Compound & Symmetry & System & Theory & Remark & Result & expt. \\
\hline
AgCu2Sn & P3m1 & - & MACE-MPA-0 (machine-learned potential) & - & stiffness matrix element C44 16.57 GPa; ν$_{VRH}$ 0.418; polycrystalline P-wave velocity 3.217 km s⁻¹; isotropic aggregate V$_{S}$ 1.208 km s⁻¹; Debye characteristic temperature from elastic data 157.2 K & - \\
HgCdS$_{2}$ & P4/mmm & in the unit cell of MgHgS$_{2}$ & PBE & - & stiffness matrix element C13 68.45 GPa; stiffness matrix element C33 130.3 GPa; stiffness matrix element C44 27.24 GPa & - \\
Al$_{2}$Ga$_{3}$InP$_{6}$ & Cm & +2.4% biaxial strain parallel to (100) & PBE & - & cell volume per atom 22.5 Å³/atom & - \\
ilmenite-type NiMnO$_{3}$ & - & uniaxial strain ε = +4.5% along [1$\bar{1}$00] & PBE & not the ground state & unit cell dimension c 13.47 Å; density 5.445 g/cm³; mean nearest-neighbour distance 1.941 Å; shortest bond length from Mn to its first coordination sphere 1.914 Å; longest Mn–X distance (X = first-shell neighbor) 1.973 Å; average lateral strain -1.388 % & unstrained NiMnO3 (ilmenite, R-3): c = 13.59 Å (298 K) \\
CdHgZn6S8 & P3m1 & +4.5% shear strain between [11-20] and [1-100] & PBEsol & - & conduction-band effective mass 0.15 m0 & - \\
B2 NiAl & Pm-3m & -2% biaxial strain in the (110) plane & PBE & - & density of states N(E) averaged over approximately E$_{F}$ ± 0.2 eV 0.415 states/eV per atom; Fermi-surface average of v$_{F}$ 7.004 10⁵ m/s; energy relative to the unstrained structure 10.99 meV per atom; ⟨σ$_{∥}$⟩ (tension positive) -7.548 GPa & - \\
Fe$_{2}$LaP$_{2}$ & I4/mmm & - & RPBE & - & cell volume per atom 16.3 Å³/atom & - \\
Au$_{5}$Ba & P6/mmm & - & r2SCAN & doubtful & unit cell dimension c 4.543 Å & a = 5.69, c = 4.542 Å (diffraction) \\
Ni$_{2}$Y$_{2}$BaO$_{7}$ & I4/mmm & - & PBE+U & - & unit cell dimension a 3.864 Å; unit cell dimension c 19.76 Å & - \\
Si7C & P-43m & - & r2SCAN & - & density 2.508 g/cm³; mean nearest-neighbour distance 2.130 Å; unit cell dimension a 5.169 Å; average distance from the C site to its 4 nearest neighbors 2.015 Å & - \\
TaMo3S6Se2 & Imm2 & +2% uniaxial strain along [100] & PBE+D3(BJ) & - & calculated VBM–CBM gap 0.00 eV & - \\
TiAl & P-6m2 & - & RPBE & - & cell volume per atom 17.1 Å³/atom & - \\
Nb$_{2}$W$_{2}$Se$_{7}$Te & Pm & - & optB88-vdW & - & formation energy -0.64 eV per atom & - \\
hexagonal Na3Bi & P63/mmc & - & LDA & doubtful & stiffness matrix element C44 8.26 GPa; ν$_{VRH}$ 0.259; polycrystalline P-wave velocity 3.039 km s⁻¹; isotropic aggregate V$_{S}$ 1.733 km s⁻¹; Debye characteristic temperature from elastic data 186.8 K & - \\
YScInN3 & P3m1 & +1.5% biaxial strain in the (0001) plane & PBE & - & cell volume per atom 13.4 Å³/atom & - \\
Ga$_{2}$TeSe & P6$_{3}$mc & - & rev-vdW-DF2 & - & calculated VBM–CBM gap 0.31 eV & GaTe0.5Se0.5 (alloy, monoclinic, C2/m): band gap = 1.8 eV (nanostructure, photoluminescence) \\